Simulation summary

| Formula | Space group | Case | Method | Remark | Result | measured |
|---|---|---|---|---|---|---|
| GeB₂Se₅ | Cmc2₁, no. 36 | - | r2SCAN+rVV10 | - | E_f -0.13 eV per atom | - |
| CrWO₄ | Cmmm, no. 65 | - | r2SCAN+U | - | E_f -2.26 eV per atom | - |
| Ta2VO7 | Pnma | - | r2SCAN+U+rVV10 | - | calculated band-gap energy 0.90 eV | - |
| CsKCoH₃ | Cmcm, no. 63 | - | DFT (r2SCAN) | - | volumetric mass density 3.16 g/cm3; signed distance to the hull of all other phases (positive above) 237 meV atom⁻¹; cohesive energy Ec 2.23 eV per atom | - |
| YCu5O4 | P-3m1 | - | DFT (r2SCAN) | - | volumetric mass density 6.64 g/cm3; signed distance to the hull of all other phases (positive above) 336 meV atom⁻¹; cohesive energy Ec 4.51 eV per atom; DOS at EF 0.19 per eV per atom | - |
| Ag3VO4 | C2/c | - | DFT (r2SCAN) | - | E_f -1.26 eV per atom | - |
| Fe2Al2Si3 | P1 | - | DFT (r2SCAN) | - | E_f -0.19 eV per atom | - |
| PdAsS | P2₁3, no. 198 | - | DFT (r2SCAN) | - | volume 17.9 Å³/atom | volume 17.56 Å³/atom (diffraction) |
| bismuth indate | P2₁, no. 4 | - | r2SCAN+rVV10 | - | volume 15.4 Å³/atom | BiInO3 (Pna21): volume 13.99 Å³/atom (diffraction) |
| Au₂InSn₂Si₃ | P-3m1, no. 164 | - | DFT (r2SCAN) | - | volumetric mass density 7.52 g/cm3; signed distance to the hull of all other phases (positive above) 64 meV atom⁻¹; cohesive energy Ec 3.77 eV per atom; DOS at EF 0.22 per eV per atom | - |
| TiVMoSe₅ | Pmn2₁, no. 31 | - | r2SCAN+rVV10 | - | volumetric mass density 5.99 g/cm3; signed distance to the hull of all other phases (positive above) 132 meV atom⁻¹; cohesive energy Ec 4.59 eV per atom; DOS at EF 0.30 per eV per atom | - |
| CdAuS₂ | Cmmm, no. 65 | - | DFT (r2SCAN) | - | volume 20.2 Å³/atom | - |
| manganese thiocyanate | C2/m, no. 12 | - | r2SCAN+rVV10 | - | volumetric mass density 2.33 g/cm3; signed distance to the hull of all other phases (positive above) 268 meV atom⁻¹; cohesive energy Ec 5.03 eV per atom | - |
| Fr₄SrCdPo₄ | I222, no. 23 | compare: mixture | DFT (PBEsol) | - | PBEsol equilibrium volume 51.48 Å³/atom; PBEsol formation energy -0.850 eV per atom | - |
| NdHfAl2 | P63/mmc | - | DFT (r2SCAN) | 4f moments left out; the magnetic order is undecided | total magnetic moment per atom 0.08 μB per atom | - |
| diboron trisulfide | R3, no. 146 | - | DFT (r2SCAN) | - | total magnetic moment per atom 0.00 μB per atom | - |
| Na10CaIn8TiS20 | P2 | - | hybrid DFT (HSE06) | - | calculated band-gap energy 2.29 eV | - |
| HfCuAg₂ | P2₁/m, no. 11 | - | DFT (r2SCAN) | - | E_f -0.06 eV per atom | - |
| MgSc2S4 | Cmcm | - | DFT (r2SCAN) | - | volumetric mass density 2.93 g/cm3; signed distance to the hull of all other phases (positive above) 86 meV atom⁻¹; cohesive energy Ec 5.06 eV per atom | - |
| Al4TaNb3O16 | P2 | - | DFT (r2SCAN) | - | calculated minimum direct band gap 3.39 eV | - |
| Zr₂CuGe₂ | C2/m, no. 12 | - | DFT (r2SCAN) | - | volume 17.2 Å³/atom | - |
| Ni₂ZrS₄ | P3m1, no. 156 | - | r2SCAN+rVV10 | - | volume 17.4 Å³/atom | - |
| indium(III) hydroxide | R-3, no. 148 | - | hybrid DFT (HSE06) | - | calculated band-gap energy 4.68 eV | In(OH)3 (cubic, Im-3): band gap 4.99 eV (powder, UV-vis diffuse reflectance) |
| MnAl2 | C2/c | (13-1) surface | DFT (r2SCAN) | - | γ_surf 1.19 J m-2 | - |